DFT results

MoO6Sr3 (R-3) by DFT-HSE06 => theoretical minimum direct band gap 4.01 eV, theoretical band gap in the presence of spin-orbit coupling 4.01 eV, mass density 4.77 g/cc, formation energy with respect to competing phases 7 meV atom⁻¹
B2Co3Hf (P6/mmm) by DFT-r2SCAN => mass density 10.40 g/cc, formation energy with respect to competing phases 47 meV atom⁻¹, cohesive energy (E_coh) 5.98 eV per atom, electronic density of states at the Fermi level N(EF) 0.33 per eV per atom
Ga2GeTe (I-42d) by DFT-PBEsol => heat of formation -0.2 eV per atom
Be7Cd24O32Pb (Cm) by DFT-HSE06 => heat of formation -1.3 eV per atom
GeNiPr (I41md) by r²SCAN, from the Fermi surface => average plasma frequency 3.09 eV
PaN (Fm-3m) by DFT-r2SCAN => mass density 13.46 g/cc, formation energy with respect to competing phases -160 meV atom⁻¹, cohesive energy (E_coh) 7.32 eV per atom, electronic density of states at the Fermi level N(EF) 0.55 per eV per atom
P12Ru19Zr5 (P-62m) by DFT-r2SCAN => incompressibility 251 GPa
GeRh5Ta2 (Pbam) by DFT-r2SCAN => heat of formation -0.6 eV per atom
AlFe3Zr2(0001) (P63/mmc) by DFT-r2SCAN => fluorine adsorption energy calculated with the r²SCAN functional -1.852 eV
As2SeTe2 (R-3m) by r²SCAN+D4 => elastic shear modulus 22 GPa, Young modulus 53 GPa
Ruddlesden-Popper O4Sr2Ti (I4/mmm) by DFT-r2SCAN => static dielectric constant ε0 60; vs experiment: static permittivity 37.4 (Ruddlesden-Popper n=1, ceramic, 300 K, dielectric measurement)
half-Heusler GaLiSn(110) by DFT-r2SCAN => electron work function 4.2 eV
NiRhSi2 (Pmc21) by DFT-r2SCAN => mass density 7.03 g/cc, formation energy with respect to competing phases 0 meV atom⁻¹, cohesive energy (E_coh) 5.52 eV per atom, electronic density of states at the Fermi level N(EF) 0.27 per eV per atom
GeMgRu (P4/nmm) by r²SCAN+rVV10 => heat of formation -0.4 eV per atom
Hf2N4Zr (Cmcm) by a search for surface states (r²SCAN) => theoretical in-gap extent of unoccupied surface states below the bulk CBM 0.00 eV, theoretical extension of filled surface states into the gap from the valence band edge 0.00 eV, theoretical energy range of the band gap covered by surface states 0.00 eV
In2MgO4(110) (Imma) by r²SCAN+rVV10 => EA (semi-local DFT) 4.23 eV, ionisation potential from a semi-local functional 6.24 eV